{"formula": "PbZrO3", "sg": "Amm2", "case": "-2% uniaxial strain along [010]", "xc": "PET-OMat-S (machine-learned potential)", "volume [A^3/atom]": 14.9, "expt.": "unstrained PbZrO3 (Amm2): volume 14.36 Å³/atom (diffraction)"}
{"formula": "Sc2AlN3", "sg": "P-3m1", "case": "P-3m1 order with 33% unlike pairs", "xc": "PBEsol", "lattice parameter a [Å]": 3.075, "cell length c [Å]": 7.475, "ρ_calc [g/cm³]": 4.311, "mean nearest-neighbor separation [Å]": 2.153}
{"formula": "PdIrTi2Si4", "sg": "Pm", "case": "-3% biaxial strain in the (001) plane", "xc": "r2SCAN", "average DOS within approximately ±0.2 eV of the Fermi level [states/eV per atom]": 0.550, "energy relative to the unstrained structure [meV/atom]": 9.025, "average in-plane normal stress (+ tensile, − compressive) [GPa]": -2.999}
{"formula": "GaNaK2As2", "sg": "Ibam", "case": "-1% biaxial strain in the (001) plane", "xc": "PBEsol", "CBM effective mass [m_e]": 0.12}
{"formula": "elemental iron", "sg": "Fm-3m", "case": "+1.6% biaxial strain in the (001) plane", "xc": "PET-OMAD-S (machine-learned potential)", "energy relative to the unstrained structure [meV/atom]": 7.527, "average in-plane normal stress (+ tensile, − compressive) [GPa]": 7.608}
{"formula": "MoTiH", "sg": "Amm2", "case": "-1.6% biaxial strain in the (001) plane", "xc": "r2SCAN", "average DOS within approximately ±0.2 eV of the Fermi level [states/eV per atom]": 0.626, "average Fermi velocity [10⁵ m/s]": 4.365}
{"formula": "Sn2LaCsO6", "sg": "I-42m", "xc": "PBE", "remark": "doubtful", "directionally averaged hole effective mass (harmonic mean) [m_e]": 2.511}
{"formula": "AlInPSb", "sg": "Pmm2", "xc": "r2SCAN", "min. optical phonon freq. at Γ (imag. as negative) [1/cm]": 72.57}
{"formula": "SnRuSr2O6", "sg": "P4/mcc", "xc": "PBE", "net magnetic moment μ [μB per atom]": 0.21}
{"formula": "ZrGe3O8", "sg": "P2/m", "xc": "TPSS", "computed band-gap energy [eV]": 1.71}
{"formula": "Au3Cu", "sg": "Pm-3m", "xc": "SevenNet-l3i5 (machine-learned potential)", "volume [A^3/atom]": 16.7, "expt.": "volume 17.07 Å³/atom (diffraction)"}
{"formula": "CoFe2CrTi4", "sg": "R3m", "xc": "PBE", "average DOS within approximately ±0.2 eV of the Fermi level [states/eV per atom]": 0.628}
{"formula": "ordered Cd0.875Hg0.125Se", "sg": "P3m1", "xc": "LAK", "remark": "doubtful: it includes the strain energy of another functional's geometry", "ΔE_f [eV per atom]": -0.72}
{"formula": "VHfSSe3", "sg": "P3m1", "case": "spins alternating (10-10) planes", "xc": "r2SCAN", "remark": "doubtful: it includes the strain energy of another functional's geometry", "energy relative to the ferromagnetically initialized configuration [meV per V atom]": 110.9}
{"formula": "CuRh", "sg": "Pm-3m", "xc": "PBE", "net magnetic moment μ [μB per atom]": 0.50}
{"formula": "rock salt caesium fluoride", "case": "+4.5% biaxial strain in the (001) plane", "xc": "LDA", "static k value": 14.2, "expt.": "unstrained CsF (Fm-3m): static permittivity 8.108 (300 K)"}